compound & space group & functional & volume [Å^3/atom] & experiment \\
\hline
NbZrCa$_{2}$O$_{6}$ & P2$_{1}$/c, monoclinic & r2SCAN+rVV10 & 12 & - \\
TlRb$_{2}$P$_{7}$ & Cc, monoclinic & r2SCAN+rVV10 & 28 & - \\
C14 MgCo2 & P63/mmc & r2SCAN & 13 & - \\
MgAg$_{2}$SiTe$_{4}$ & Pnma, orthorhombic & r2SCAN & 32 & - \\
TaSe5 & Cmcm & r2SCAN+rVV10 & 25 & - \\
WC-type TaC & P-6m2 & r2SCAN & 12 & TaC (Fm-3m): volume = 11.04 Å³/atom (diffraction) \\
InNi$_{2}$Ca$_{5}$ & I4/mcm, tetragonal & r2SCAN & 27 & - \\
IrFe$_{3}$CoS$_{13}$ & P2$_{1}$, monoclinic & r2SCAN & 16 & - \\
AlYSi & P6$_{3}$/mmc, hexagonal & r2SCAN & 20 & AlYSi (Cmcm): volume = 19.57 Å³/atom (diffraction) \\
Pt$_{3}$Ir$_{2}$P$_{10}$ & Pc, monoclinic & r2SCAN & 16 & - \\
ZnCdHg & Fmmm, orthorhombic & r2SCAN+rVV10 & 20 & - \\
OsTaP & F$\bar{4}$3m, cubic & r2SCAN & 16 & - \\
Ge$_{2}$SbO$_{6}$ & P4$_{2}$/mnm, tetragonal & r2SCAN & 11 & - \\
Mn$_{2}$Li$_{2}$N$_{3}$ & C2/m, monoclinic & r2SCAN & 11 & - \\
AgTl$_{5}$S$_{8}$ & P$\bar{4}$, tetragonal & r2SCAN+rVV10 & 26 & - \\
Nb$_{2}$Ti$_{3}$Cu$_{2}$O$_{12}$ & P$\bar{1}$, triclinic & HSE06 & 12 & - \\
Al$_{3}$Ga$_{2}$CuMo$_{2}$ & P$\bar{4}$m2, tetragonal & revTPSS & 14 & - \\
Nb2Zn3Al3 & Pmmm & PBEsol & 15 & - \\
TlSiTe$_{3}$ & R$\bar{3}$, rhombohedral & r2SCAN & 33 & - \\
In7GaSe8 & P63mc & r2SCAN & 30 & - \\
Sr$_{2}$Si$_{5}$N$_{8}$ & Pmn2$_{1}$, orthorhombic & r2SCAN & 12 & - \\
Ca7Bi3O2 & Cmmm & r2SCAN+rVV10 & 25 & - \\
Cd$_{2}$CeBa$_{2}$As$_{4}$ & R$\bar{3}$m, rhombohedral & r2SCAN & 29 & - \\
Na$_{2}$S$_{3}$ (sodium trisulfide) & Cmc2$_{1}$, orthorhombic & r2SCAN+rVV10 & 21 & - \\
Ac2O3 & C2/m & PBEsol & 18 & Ac2O3 (P-3m1): volume = 18.16 Å³/atom (diffraction) \\
rock-salt thulium antimonide & - & r2SCAN+rVV10 & 28 & volume = 29.65 Å³/atom (diffraction) \\
Rh$_{4}$InY$_{3}$O$_{12}$ & Pm, monoclinic & r2SCAN & 11 & - \\
MgZn4Se5 & P3m1 & HSE06 & 24 & - \\
NiCa$_{2}$SbO$_{6}$ & P$\bar{1}$, triclinic & r2SCAN+U & 11 & - \\
AlCaSiH & P3m1, trigonal & r2SCAN & 17 & - \\
Co$_{4}$Ca & I4/mmm, tetragonal & r2SCAN & 15 & - \\
ReHo$_{2}$H$_{6}$ & Fm$\bar{3}$m, cubic & r2SCAN & 10 & - \\